Simulation summary

Compound; Space group; Theory; Remark; Volume [Å³/atom]; measured
ZrCu₂As₂; #164; HSE12; -; 17; -
ordered Zr₀.₅Ti₀.₅Au₄; #83; EAM (force field); -; 18; -
chalcopyrite CuInS2; I-42d; r²SCAN; -; 21; volume 21.04 Å³/atom (diffraction)
CsCl-type ruthenium monosilicide; #221; GGA-PBEsol; -; 12; -
GaAlB2As4; Amm2; vdW-DF2; -; 20; -
NiMnSe₂; #115; r2SCAN+rVV10; doubtful: it relaxed to a cell whose proportions differ from the given one's by over 8%; 21; -
modified-fluorite ruthenia; -; PET-MAD-S 1.6 (machine-learned potential); -; 9; RuO2 (P42/mnm): volume 10.45 Å³/atom (diffraction)
silver thioaluminate; #166; WC; -; 19; AgAlS2 (P3m1): volume 18.14 Å³/atom (diffraction)